Simulation summary

| Formula | Symmetry | Case | Functional | Remark | Result | measured |
|---|---|---|---|---|---|---|
| orthorhombic HfZr3O8 | #38 | -1% biaxial strain in the (010) plane | rSCAN | doubtful | directionally averaged hole effective mass (harmonic mean) 1.554 m_e | - |
| CsSnBrI2 perovskite | #123 | +0.75% biaxial strain in the (001) plane | PBEsol | - | volume per atom 44.6 Å³ per atom | - |
| PtIn2 | Fm-3m | - | PBE | - | D(E) averaged from about 0.2 eV below to about 0.2 eV above EF 0.402 states/eV per atom; average electron speed at the Fermi level 11.01 10⁵ m/s; Hill shear modulus 26.41 GPa; VRH-averaged elastic modulus E 72.02 GPa; elastic constant C11 120.6 GPa; elastic constant C12 71.69 GPa | - |
| rhombohedral ScBiAl2O6 | #146 | - | HSE06 | - | calculated electronic band gap 4.19 eV | - |
| monoclinic LiGaS2 | #4 | +2.4% uniaxial strain along [100] | PET-OMAD-S (machine-learned potential) | - | volume per atom 20.1 Å³ per atom | unstrained LiGaS2 (Pna21): volume 20.01 Å³/atom (diffraction) |
| Ag2GaInTe4 | I-4 | - | LDA | - | volume per atom 30.1 Å³ per atom | - |
| rock-salt HoN | - | - | PBEsol | doubtful | D(E) averaged from about 0.2 eV below to about 0.2 eV above EF 0.628 states/eV per atom; spin polarization ratio near the Fermi energy -92.44 % | - |
| tetragonal Ga3AsSb2 | #119 | - | LDA | doubtful | Hill shear modulus 32.53 GPa; VRH-averaged elastic modulus E 82.64 GPa; elastic constant C11 106.1 GPa; elastic constant C12 31.43 GPa; elastic constant C13 43.13 GPa; elastic constant C33 91.68 GPa | - |
| tetragonal MnF2 | #136 | on the lattice of FeF2 | LDA | - | net spin moment 0.00 μB per atom | - |
| rhombohedral Ga3PO7 | #160 | +1% biaxial strain in the (0001) plane | PET-OMAD-S (machine-learned potential) | - | volume per atom 11.3 Å³ per atom | unstrained Ga3PO7 (R3m): volume 11.06 Å³/atom (293 K, diffraction) |
| trigonal Ta2NbC3 | #164 | at 1.5 GPa | PW91 | - | density of states at the Fermi level 0.288 states/eV per atom | - |
| Zn5Se4Te | I-4m2 | -2% biaxial strain in the (100) plane | PBE | - | calculated minimum vertical band gap 0.887 eV | - |
| tetragonal CrVCN | #123 | on the lattice of CrTiCN | PBEsol | - | net spin moment 0.30 μB per atom | - |
| orthorhombic Nb3WO8 | #65 | +1.5% biaxial strain in the (100) plane | PBEsol | - | calculated electronic band gap 0.00 eV | - |
| trigonal Hf3Ta2S6Se4 | #156 | +2.4% biaxial strain in the (0001) plane, other dimensions held | LDA | - | calculated electronic band gap 0.00 eV | - |
| orthorhombic TaNbV2O10 | #38 | +1% biaxial strain in the (001) plane | PW91 | doubtful | average electron effective mass 1.11 m_e | - |
| hexagonal Fe7Mn | #187 | - | PBEsol | - | ΔHf -0.03 eV atom⁻¹ | - |
| rhombohedral InAlSb2 | #160 | -2% uniaxial strain along [0001] | PBE | - | average strain perpendicular to the loading direction 0.450 % | - |
| monoclinic Ge3Si3N8 | #6 | +3% uniaxial strain along [100], other dimensions held | HSE06@PBE | - | calculated electronic band gap 4.22 eV | - |
| Mn3CoNi4 | Cmmm | - | PBE | - | volume per atom 11.9 Å³ per atom | - |
| trigonal Ga5BP6 | #156 | - | PET-OMat-S (machine-learned potential) | - | elastic constant C44 46.93 GPa; Hill-averaged Poisson ratio 0.241; theoretical Vickers hardness (Hv, empirical model) 7.847 GPa; vL (polycrystal) 6.241 km/s; transverse sound velocity vt of the polycrystalline aggregate 3.644 km/s; θD from the mean sound velocity 448.7 K | - |
| trigonal TiO2 | #154 | +0.8% biaxial strain in the (0001) plane | GFN1-xTB (tight binding) | - | min. optical phonon freq. at Γ (imag. as negative) 43.81 cm⁻¹ | - |
| In4Ga3BN8 | Pm | - | PBE | - | length of lattice vector a 5.797 angstrom; unit-cell edge length b 3.337 angstrom; lattice parameter c 10.77 angstrom; mass per unit volume 6.307 g/cc; average nearest-neighbor distance 1.918 angstrom; interaxial angle β in the conventional cell 91.10 ° | - |
| NaCl-type SnAs | - | - | PBEsol | - | mass per unit volume 6.887 g/cc; average nearest-neighbor distance 2.858 angstrom; length of lattice vector a 5.716 angstrom; mean bond length between the As site and its 6 nearest neighbours 2.858 angstrom | a = 5.68 Å (rock-salt) |